| compound | space group | system | theory | result | expt. |
|---|---|---|---|---|---|
| titanium orthosilicate | Cmmm, No. 65 | - | r2SCAN meta-GGA | lattice constant a 6.223 Å; lattice constant b 6.292 Å; lattice constant c 2.794 Å; density 4.249 g/cm³; mean distance to the nearest neighbour 1.822 Å; shortest distance between two atoms 1.799 Å | - |
| Ag3InTiSe4 | P-43m | - | r2SCAN meta-GGA | lattice constant a 6.340 Å | - |
| LaAl3Ge2 | P6_3/mmc, No. 194 | cadmium dopant on an aluminum site (7-fold site), 1 out of 18 | r2SCAN meta-GGA | lattice constant a 4.570 Å; lattice constant c 13.43 Å; mean distance from the doped site to its 7 nearest neighbours 2.863 Å; change in volume per atom 0.826 % | - |
| L12 Au3Cu | - | molybdenum dopant on a gold site, 1 out of 24 | r2SCAN meta-GGA | lattice constant a 4.013 Å; mean distance from the doped site to its 12 nearest neighbours 2.816 Å; change in volume per atom 0.035 % | - |
| AgAuS2 | C2/m | - | r2SCAN meta-GGA | lattice constant a 7.867 Å; lattice constant b 3.525 Å; lattice constant c 6.555 Å | - |
| RbSbS2 | P-1, No. 2 | - | r2SCAN meta-GGA | lattice constant a 6.595 Å; lattice constant b 6.610 Å; lattice constant c 12.08 Å | a = 6.473, b = 6.473 Å (experimental cell quoted from the ICSD, on the paper's own axes) |
| ScRu3Sn2 | P-3m1, No. 164 | - | r2SCAN meta-GGA | lattice constant a 4.516 Å; lattice constant c 11.04 Å | - |
| In2SSe2 | I41md | Ga substituting for In, 1 in 12 | r2SCAN meta-GGA | lattice constant a 7.446 Å; lattice constant c 12.06 Å; mean distance from the doped site to its 4 nearest neighbours 2.406 Å; change in volume per atom -1.746 % | - |
| NbInS2 | P-6m2, No. 187 | - | r2SCAN meta-GGA | lattice constant a 3.328 Å; lattice constant c 8.714 Å; density 5.400 g/cm³; mean distance to the nearest neighbour 2.554 Å; shortest distance between two atoms 2.472 Å | - |
| GdAuSn | P63mc | - | GGA-PBEsol | lattice constant a 4.663 Å; lattice constant c 7.386 Å; density 11.29 g/cm³; mean distance to the nearest neighbour 2.858 Å; shortest distance between two atoms 2.785 Å | a = 4.66, c = 7.43 Å (powder X-ray diffraction) |
| hexagonal gadolinium sesquioxide | - | fluorine dopant on an oxygen site (6-fold site), 1 out of 18 | GGA-PBEsol | lattice constant a 3.730 Å; lattice constant c 5.816 Å; mean distance from the doped site to its 6 nearest neighbours 2.689 Å; change in volume per atom 1.154 % | - |
| Rb3NiF7 | P4/mbm | S substituting for F (6-fold site), 1 in 28 | r2SCAN meta-GGA | lattice constant a 8.011 Å; lattice constant c 5.891 Å; mean distance from the doped site to its 6 nearest neighbours 3.215 Å; change in volume per atom 3.034 % | - |